Calculated properties

When a Ta3CN2(010) slab (Amm2, No. 38) (13.8 Å film) is calculated with DFT (PBE), the E_surf is 3.0 J/m^2.
We ran DFT (PBE) on Y3AlF12 (Im-3m) and found that its electron effective mass is 0.55 mₑ.
We ran DFT (PBEsol) on wurtzite-derived magnesium germanium nitride and found that its E_f is -0.7 eV atom⁻¹.
When Al8MoTi3 (Amm2, No. 38) is calculated with r2SCAN meta-GGA, the density of states within about 0.4 eV of the Fermi energy is 0.489 states/eV per atom.
We ran DFT-LDA on a lanthanum yttrium oxide(11-20) slab (P-3m1, No. 164) (5.6 Å film) and found that its average nearest-neighbor distance is 2.211 Å, its slab thickness between the outermost nuclei is 4.029 Å and its smallest interatomic separation is 2.067 Å.
When ordered Si0.75Ge0.25 (P-4m2, No. 115) is calculated with DFT (PBEsol), the Voigt–Reuss–Hill shear modulus is 58.42 GPa, the isotropic Young's modulus in the Voigt–Reuss–Hill (VRH) scheme is 143.4 GPa, the alloy formation energy referenced to the Fd-3m phases of silicon and germanium is 14.03 meV/atom, the Poisson's ratio ν_H in the Hill approximation is 0.228, the isotropic aggregate V_P is 7.266 km s⁻¹ and the transverse sound velocity v_t of the polycrystalline aggregate is 4.316 km s⁻¹.
In experiments on bulk PbO (tetragonal, P4/nmm), the band gap is 1.9 eV (indirect). We ran r2SCAN meta-GGA on a free-standing 2D crystal of tetragonal lead(II) oxide (2 layers) and found that its theoretical E_gap is 2.4 eV.
We ran DFT (PBE) on the (11-20) surface of CdZn4S4Se (R3m) (5.9 Å film) and found that its average nearest-neighbor distance is 2.340 Å, its slab thickness between the outermost nuclei is 4.798 Å and its smallest interatomic separation is 2.269 Å.
We ran DFT (PBEsol) on RuIrCu6Al8 (Cmmm) and found that its density of states within about 0.4 eV of the Fermi energy is 0.296 states/eV per atom.
In experiments on undoped Sb2S3 (Pnma), the band gap is 1.7 eV (0 K). We ran r2SCAN+rVV10 on P_S (2-fold site) in antimony trisulfide (Pnma, No. 62) (4.17% P) and found that its theoretical maximum gap around the Fermi energy is 0.821 eV and its theoretical E_LUMO − E_HOMO is 0.236 eV.
We ran HSE06@PBE on ZnNa2S2 (Ibam, No. 72) and found that its theoretical maximum gap around the Fermi energy is 3.414 eV and its theoretical E_LUMO − E_HOMO is 3.414 eV.
Experiment gives bulk HgTe (F-43m) a band gap of 0 eV (a semimetal, at an unstated temperature). We ran revPBE on the (10-10) surface of wurtzite HgTe (P63mc) (12.0 Å film) and found that its theoretical direct gap E_g,dir is 0.449 eV.